According to Stillinger-Weber (force field), CdHgSe2 (P3m1) (uniaxially strained by +1.2% along [1-100]) has a volume per atom of 28 Å³/atom.
At the PBE+D3(BJ) level, LuNbSe6 (Pm) (under an applied pressure of 1 GPa) shows a longest Se bond length in the first coordination shell of 2.859 angstrom and a relative change in volume ΔV/V_0 of -2.142 %.
According to PW91, Sr2TiOsS6 (I4/m) has a volume per atom of 21 Å³/atom.
Experimentally, ZnSe (F-43m) has a formation enthalpy of -163 kJ/mol (298 K). According to GGA-PBEsol, ZnSe (Fm-3m) has an enthalpy of formation of -0.4 eV atom⁻¹.
According to revPBE, SrPdF4 (I4/mcm) (remark: doubtful) has a harmonic average of the effective mass of holes over crystal directions of 6.364 m_0.
According to r²SCAN, SrHfO3 (strontium hafnate) (P4/mbm) has a volume per atom of 14 Å³/atom.
At the PBE+D3(BJ) level, CdSnO2 (P4mm) (in the unit cell of MgSnO2) shows an average nearest-neighbor distance ⟨d_NN⟩ of 2.187 angstrom and an average distance from the Cd site to its 4 nearest neighbors of 2.231 angstrom.
According to MACE-MPA-0 (machine-learned potential), K6BiAs (P4/mmm) has a volume per atom of 37 Å³/atom.
According to r²SCAN, beta-lithium orthovanadate has a largest local magnetic moment (spin contribution) of 0.000 μB.
At the GGA-PBEsol level, Lu2Sn2O7 (lutetium stannate) (C2/m) shows a volume per atom of 15 Å³/atom.
According to PW91, V3InO6 (R3) has a volume per atom of 23 Å³/atom.
At the GFN1-xTB (tight binding) level, GeSi4C5 (Cm) ((100) biaxial strain, ε_∥ = +4.5%, ε_⊥ = 0) shows a DOS within ~0.2 eV of E_F of 0.071 states/eV per atom, a ΔE vs. the undeformed cell of 45.41 meV atom⁻¹ and an average in-plane stress (tensile positive) of 11.87 GPa.
In experiments on unstrained Ni3S2 (R32), the volume is 13.60 Å³/atom (diffraction). According to WC, Ni3S2 (trinickel disulfide) (R32) (uniaxially strained by -2.4% along [11-20]) has a volume per atom of 13 Å³/atom.
At the PET-OMAD-S (machine-learned potential) level, HfTi3C4 (P-43m) shows a bulk modulus B_0 of 161 GPa.
According to GGA-PBE, HfZr3O8 (Pmmm) has a theoretical min. direct gap of 3.401 eV.
At the GGA-PBEsol level, trigonal Te (P3121) (+2.4% uniaxial strain along [1-100]) shows an average strain perpendicular to the loading direction of -0.608 %.
At the PET-OMAD-S (machine-learned potential) level, Ti2Nb2Si3Ge (Pmm2) shows a softest optical mode frequency at q = 0 (negative if unstable) of 51.10 cm⁻¹.
According to GGA-PBE, Sn (tin) (P6_3/mmc) (remark: doubtful: it includes the strain energy of another functional's geometry) has a ΔE vs. the cubic diamond phase of 8.15 meV atom⁻¹.
At the r²SCAN level, 4H-germanium carbide shows a cell parameter a of 3.228 angstrom, a c-axis lattice parameter of 10.58 angstrom, a density of 5.889 g/cm³, an average nearest-neighbor distance ⟨d_NN⟩ of 1.977 angstrom, a shortest C–neighbor distance in the first coordination shell of 1.977 angstrom and a longest C bond length in the first coordination shell of 1.989 angstrom.
At the GGA-PBE level, Mn4SiGe3 (R3) (-1.5% biaxial strain parallel to (11-20)) shows a c-axis lattice parameter of 7.969 angstrom, a density of 7.554 g/cm³, an average nearest-neighbor distance ⟨d_NN⟩ of 2.379 angstrom, a shortest Ge–neighbor distance in the first coordination shell of 2.383 angstrom, a longest Ge bond length in the first coordination shell of 2.961 angstrom and an ε_zz (z normal to the (11-20) plane) of 1.109 %.
As measured, FeP (Pnma) has a volume of 11.80 Å³/atom (diffraction). At the rev-vdW-DF2 level, MnP-type iron monophosphide shows a volume per atom of 11 Å³/atom.
At the MACE-MPA-0 (machine-learned potential) level, SrTiRu2Si2 (P4mm) shows a softest optical mode frequency at q = 0 (negative if unstable) of 86.73 cm⁻¹.
At the GGA-PBEsol level, GaAl2N3 (Immm) ([100] axis strained by +1.6%, remaining dimensions unchanged) (remark: doubtful) shows a harmonic average of the effective mass of holes over crystal directions of 0.741 m_0.
At the GGA-PBE level, Sn3Ge3N8 (P-6) (+1% biaxial strain in the (0001) plane) shows a theoretical E_gap of 0.4 eV.